Simulation summary

When Ge: the Ge(001) surface with 1 Cl, 1 Ge, 1 S and 2 H added, structure 006b98 is calculated with our DFT code (PBEsol), the E − E_initial is -2.87 eV.
We ran rev-vdW-DF2 on LiBO2 (I-42d) and found that its cell volume per atom is 7.2 Å3/atom. In the lab, LiBO2 (P21/c) shows a volume of 9.26 Å³/atom (diffraction).
When Al-doped 4H-SiC (N_Al = 10^20.3 cm⁻³, T_growth = 2100 °C, anion share = 1) is calculated with VASP (PBEsol with hybrid band edges), the log10 p (cm^-3) is 17.93 and the supersaturation in energy terms is 0.0484 eV.
We ran r2SCAN on Si: silicon with 3 Au added and 1 Si removed, in charge state −1, structure e5d485 and found that its E − E_initial is 0.18 eV.
We ran r²SCAN+rVV10 on As1 S2 Zr2 (No. 166) and found that its E_f is -1.57 eV/atom.
We ran r²SCAN+rVV10 on La3ScSb2 (P-4m2) and found that its cell volume per atom is 31.2 Å3/atom.
When Ni Σ5(310) GB + B is calculated with our DFT code (PBE), the E_GB is 0.122 J/m^2, the average segregation energy is -1.41 eV per solute, the embrittling potency is -0.682 eV per solute and the segregation energy for the most loosely bound solute is -1.41 eV.
We ran r²SCAN+D4 on Br1 Nb1 O2 (No. 57) and found that its net magnetic moment μ is 0.00 μ_B/atom.
We ran r2SCAN on the neutral v_O defect in Al2 O6 Te1 (No. 136) (under oxygen-rich conditions) and found that its formation energy is 3.49 eV.
When cubic perovskite BaPaO3 is calculated with r2SCAN, the net magnetic moment μ is 0.00 μ_B/atom.
We ran r2SCAN on La3 N4 Th1 (No. 221) and found that its cell volume per atom is 18.2 Å3/atom.
We ran r2SCAN on an A15 Mo3Sn(100) slab (No. 223) and found that its vacuum work function is 4.26 eV.
When D022-MgAl3 is calculated with r2SCAN, the net magnetic moment μ is 0.00 μ_B/atom.
We ran VASP (rev-vdW-DF2) on LAU-framework SiO2 at a temperature of 205 K and a pressure of 2 bar (Ar containing 10% Kr, depressurized to 0.02 bar) and found that its working capacity is 0.000 mmol/g.
When an As4 Cl1 Cs1 O6(0001) slab (No. 191) is calculated with band alignment in G0W0 (on r²SCAN's bands), the G₀W₀ ionization energy (IE) of the lowest-energy facet is 8.00 eV and the electron affinity from one-shot GW is 2.31 eV.
We ran r2SCAN on ThIrZn (Pnma) and found that its E_f is -0.81 eV/atom.
We ran r2SCAN on AcOBr (P4/nmm) and found that its density is 7.61 g cm⁻³, its energy relative to competing phases is -189 meV atom⁻¹ and its atomisation energy per atom is 5.87 eV/atom. Experimentally, it has a density of 7.89 g/cm³ (298 K).
We ran HSE06 on Ba1 C1 N2 (No. 166) and found that its calculated direct band gap is 5.08 eV.
We ran r2SCAN on Ca1 Ga1 Mg1 (No. 189) and found that its calculated bandgap is 0.00 eV.
We ran r2SCAN on the He_i defect in Si3 Y1 Zr4 (No. 63) and found that its binding energy of an extra helium atom to the host lattice is -1.90 eV, its relaxation volume of one He interstitial is 5.5 Å3 and its change in total magnetic moment of the cell on adding one He atom is 0.93 μB.
We ran r2SCAN on Cu4 In1 Mg1 (No. 216) and found that its density is 7.66 g cm⁻³, its energy relative to competing phases is -26 meV atom⁻¹, its atomisation energy per atom is 3.41 eV/atom and its N(E_F) is 0.42 per eV per atom.
When As3 Na1 Pa2 (No. 164) is calculated with PBE, the cell volume per atom is 25.6 Å3/atom.
We ran r2SCAN on Ba1 Cu1 Si1 Sr1 (No. 59) and found that its net magnetic moment μ is 0.00 μ_B/atom.
When the (0001) surface of Y2CuO2Cl3 (P3m1) (another cut) is calculated with r²SCAN+rVV10, the E_surf is 0.13 J/m^2.
When Be- and O-doped GaAs (N_Be = 10^19 cm⁻³, N_O = 10^17.5 cm⁻³, T_growth = 875 °C, anion share = 0.5) is calculated with VASP (PBEsol with hybrid band edges), the log10 p (cm^-3) is 18.99, the acceptor ionization energy is 0.0202 eV and the supersaturation in energy terms is 1.42 eV.
We ran r2SCAN on Ga4 W1 (No. 229) and found that its E_f is -0.09 eV/atom.
When Al1 Mo1 O7 V1 (No. 2) is calculated with r2SCAN, the net magnetic moment μ is 0.00 μ_B/atom.
We ran r2SCAN on Ca1 Dy1 Si1 (No. 62) and found that its cell volume per atom is 26.8 Å3/atom.
When Sb1 Te3 (No. 166) is calculated with r²SCAN+rVV10, the density is 6.67 g cm⁻³, the energy relative to competing phases is 107 meV atom⁻¹, the atomisation energy per atom is 2.52 eV/atom and the N(E_F) is 0.56 per eV per atom.
When the v_O defect in Be1 K2 O2 (No. 14) is calculated with the study of a defect in DD-RSH-CAM (on r²SCAN's structures), the anion-vacancy donor transition level below E_C calculated with DD-RSH-CAM is 2.57 eV and the DD-RSH-CAM depth of the defect's deepest level from the nearer band edge is 3.49 eV.
When Ca1 Na1 O4 V1 (No. 63) is calculated with r2SCAN, the E_f is -2.84 eV/atom.
When Al2 Hg1 Te4 (No. 121) is calculated with HSE06+D3, the calculated bandgap is 1.79 eV.